Computed values

[PET-MAD-S 1.6 (machine-learned potential)] ordered In₁.₅Al₀.₅NAs (space group #160): average volume per atom = 20.1 Å³/atom
[PBE] Ag1 Au2 Cu1 Sn2 (space group #71): DOS within ~0.2 eV of E_F = 0.352 states/eV per atom
[LDA] Pd1 Pt1 S2 Se2 (space group #4), -1.5% uniaxial deformation along [100] (remark: doubtful: it relaxed to a cell whose proportions differ from the given one's by over 8%): average volume per atom = 19.0 Å³/atom
[PBE] Ba2SrTi3O9 (space group Cmmm), -2.25% uniaxial strain along [001]: ΔE vs. the undeformed cell = 5.366 meV/atom, σ (uniaxial, tension positive) = -5.988 GPa
[r2SCAN] H2 O6 Te1 Zr1 (space group #148): CBM effective mass = 1.03 m_e
[rVV10] ZrSnSe2Te2 (space group P2/m) (remark: doubtful: it includes the strain energy of another functional's geometry): heat of formation = -0.57 eV atom⁻¹
[PET-OMat-S (machine-learned potential)] Ba1 Li2 O7 Ta2 (space group #139), -1.5% uniaxial deformation along [110]: ΔE vs. the undeformed cell = 2.080 meV/atom, σ (uniaxial, tension positive) = -3.571 GPa
[PBEsol] Cd1 F3 H1 Mg1 (space group #63), +1.5% (001) biaxial strain: CBM effective mass = 1.02 m_e
[PBEsol] O9 Pb3 Sn1 Ti2 (space group #99), -1.5% (001) biaxial strain: ΔE vs. the undeformed cell = 0.745 meV/atom, average in-plane stress (tensile positive) = -0.667 GPa
[WC] ScAuGe (space group P4222): DOS within ~0.4 eV of E_F = 0.696 states/eV per atom
[PET-MAD-S 1.6 (machine-learned potential)] γ-Ca2SiO4 (space group Pnma), -1.2% biaxial strain in the (010) plane: ΔE vs. the undeformed cell = 2.087 meV/atom, average in-plane stress (tensile positive) = -2.020 GPa
[SCAN] B1 In1 P1 Sb1 (space group #25) (remark: doubtful: it includes the strain energy of another functional's geometry): heat of formation = 0.15 eV atom⁻¹
[PBEsol] thortveitite-type Cd₂As₂O₇, -3.6% uniaxial deformation along [001]: calculated E_g^dir = 2.018 eV
[PBEsol] NaNbO2S (space group P4/mmm), at 5 GPa (remark: doubtful): harmonic mean of the directional hole effective masses = 0.392 m_e
[PBE] LuTaO4 (space group P2/c), +1.5% biaxial strain in the (001) plane: average volume per atom = 12.8 Å³/atom; vs measured: unstrained LuTaO4 (P2/c): volume 11.92 Å³/atom (diffraction)
[r2SCAN] ordered W₀.₅Mo₀.₅Te₂, two-dimensional structure (remark: doubtful: it includes the strain energy of another functional's geometry): heat of formation = -0.20 eV atom⁻¹